First-principles data

SnGeSi<sub>5</sub>C<sub>5</sub> in Cm, No. 8 was studied in DFT (PBEsol), where its ΔE<sub>f</sub> equals 0.57 eV atom⁻¹.
A neutral Sn-on-Ge antisite in Sn<sub>2</sub>GeSi<sub>5</sub> in Amm2, No. 38 (32-atom cell, from the pure elements) was studied in DFT (r2SCAN), where its formation energy equals 0.55 eV.
Hf<sub>3</sub>TiN<sub>4</sub> in R-3m, No. 166 was studied in DFT (PBE), where its DOS near E<sub>F</sub> (about ±0.4 eV) equals 0.334 states/eV per atom.
The neutral W vacancy in WTiSi<sub>2</sub> in Pmm2, No. 25 (32-atom cell, from the pure elements) was studied in PET-OMat-S (machine-learned potential), where its formation energy equals 1.38 eV.
Within DFT-LDA, the (111) surface of Mg3Lu in Pm-3m (5.2 Å film) is found to have a DOS near E<sub>F</sub> (about ±0.2 eV) of 1.193 states/eV per atom.
Within RPBE, N_O (site 2 of 3) in ordered Ba0.5Sr0.5HfO3 in Cmmm (16.7% N) is found to have a calculated maximum gap around the Fermi energy of 2.511 eV and a calculated electronic gap between occupied and empty levels of 0.000 eV.
Within DFT (r2SCAN), FeCo<sub>4</sub>Pd in Cm, No. 8 is found to have a net magnetization of 1.70 μB/atom.
A neutral As vacancy (site 3 of 3) in InGaPAs in P1 (24-atom cell) was studied in DFT (PBEsol), where its calculated electronic gap between occupied and empty levels equals 0.000 eV.
PdCuSi<sub>3</sub>Ge in R3m, No. 160 was studied in PET-OMat-S (machine-learned potential), where its ΔE<sub>f</sub> equals 0.00 eV atom⁻¹.
Within revPBE, Ag3Cu3Sn2 in Pmm2 is found to have a DOS near E<sub>F</sub> (about ±0.4 eV) of 0.277 states/eV per atom.
Within DFT (PBE), substitutional As in a sheet of C (1 in 32) is found to have a net magnetic moment of the simulation cell (spin only) of 1 Bohr magnetons and a maximum local spin moment of 0.060 Bohr magnetons.
The (110) facet of zinc blende AlP (7.7 Å film) was studied in DFT (PBE), where its ionization potential equals 5.76 eV.
Neutral Li in an interstitial position in wurtzite MgO (48-atom cell, O-rich) was studied in DFT (PBEsol), where its formation energy equals 1.47 eV.
The neutral La vacancy (site 2 of 3) in La<sub>3</sub>YO<sub>6</sub> in Cm, No. 8 (30-atom cell) was studied in hybrid DFT (HSE06), where its calculated maximum gap around the Fermi energy equals 4.479 eV, its calculated electronic gap between occupied and empty levels equals 0.141 eV, its net magnetic moment of the simulation cell (spin only) equals 3 Bohr magnetons and its maximum local spin moment equals 0.735 Bohr magnetons.
BaZnOS in Cmcm, No. 63 was studied in DFT (r2SCAN), where its lattice constant a equals 3.949 angstrom, its b lattice parameter equals 12.91 angstrom and its cell parameter along the c axis equals 6.129 angstrom. Experimentally, BaZnOS (Cmcm) has a = 3.962, b = 12.854, c = 6.117 Å (240 K, diffraction, on the paper's own axes).
Sc<sub>4</sub>InGa in P-6m2, No. 187 was studied in DFT (PBE), where its ΔE<sub>f</sub> equals -0.41 eV atom⁻¹.
The (001) surface of B20 PtAl in P213 (4.9 Å film) was studied in WC, where its DOS near E<sub>F</sub> (about ±0.2 eV) equals 0.538 states/eV per atom.
Bi_Te (site 1 of 2) in ordered SnS0.5Se0.5Te in P3m1 (1 in 8) was studied in r2SCAN+rVV10 (remark: doubtful: it includes the strain energy of another functional's geometry), where its substitution energy equals 0.23 eV.
Neutral Cu in an interstitial position in Ga<sub>2</sub>AsSb in P3m1, No. 156 (36-atom cell, from the pure elements) was studied in AM05 (remark: doubtful: it includes the strain energy of another functional's geometry), where its formation energy equals 1.40 eV.
Within PW91, a neutral Al-on-As antisite (next to 1 Al and 3 Ga) in GaAl<sub>2</sub>PAs<sub>2</sub> in P3m1, No. 156 (24-atom cell, from the pure elements) (remark: doubtful: it includes the strain energy of another functional's geometry) is found to have a formation energy of 2.51 eV.
Within DFT (PBE), RuCoSi<sub>2</sub> in P4/mmm, No. 123 is found to have a calculated band gap of 0.00 eV.
HfZr<sub>2</sub>N<sub>3</sub> in P-3m1, No. 164 was studied in LAK, where its DOS near E<sub>F</sub> (about ±0.4 eV) equals 0.309 states/eV per atom.
Within r2SCAN+rVV10, CdI2-type MgI<sub>2</sub> is found to have a calculated band gap of 4.00 eV.
Within DFT (PBEsol), the (100) facet of PtPdGeSi in Pmn2<sub>1</sub>, No. 31 (7.2 Å film) is found to have a surface formation energy of 1.53 J m⁻².
Within DFT-LDA, the neutral O vacancy in cuprite Cu<sub>2</sub>O (24-atom cell) is found to have a calculated maximum gap around the Fermi energy of 0.967 eV and a calculated electronic gap between occupied and empty levels of 0.967 eV. In the lab, undoped Cu2O (Pn-3m) shows a band gap of 2.1 eV (direct).
W<sub>2</sub>GeSi<sub>3</sub> in Amm2, No. 38 was studied in DFT (PBE), where its isotropic shear modulus μ (Hill approximation) equals 175.6 GPa and its Hill Young's modulus E<sub>H</sub> equals 410.2 GPa.
A two-dimensional structure of GeAsSe in Pnna, No. 52 (2 layers) was studied in SevenNet-0+D3(BJ) (machine-learned potential), where its cleaving energy equals 0.35 J m⁻².
Within DFT (PBEsol), the (001) surface of Co2GeSi in P21 (9.0 Å film) is found to have a surface formation energy of 2.22 J m⁻².
Within DFT (r2SCAN), galena (PbS) in Fm-3m is found to have a B<sub>0</sub> of 57 GPa. Measurements on it find a bulk modulus of 59.3 GPa (galena, single crystal, 298 K, from single-crystal elastic constants).
An Al dopant on a Zr site (4-fold site) in spinel Zr<sub>3</sub>N<sub>4</sub> (16.7% Al) was studied in HSEsol, where its calculated maximum gap around the Fermi energy equals 1.649 eV, its calculated electronic gap between occupied and empty levels equals 0.000 eV, its net magnetic moment of the simulation cell (spin only) equals 1 Bohr magnetons and its maximum local spin moment equals 0.124 Bohr magnetons. As measured, undoped Zr3N4 (cubic (c-Zr3N4), I-43d) has a band gap of 1.6 eV.
Within DFT (r2SCAN), In<sub>5</sub>Al<sub>3</sub>P<sub>3</sub>Sb<sub>5</sub> in Pm, No. 6 is found to have a ΔE<sub>f</sub> of -0.28 eV atom⁻¹.
The (100) surface of FeNiB2 in Pmn21 (6.1 Å film) was studied in RPBE (remark: doubtful: it includes the strain energy of another functional's geometry), where its surface formation energy equals 2.86 J m⁻².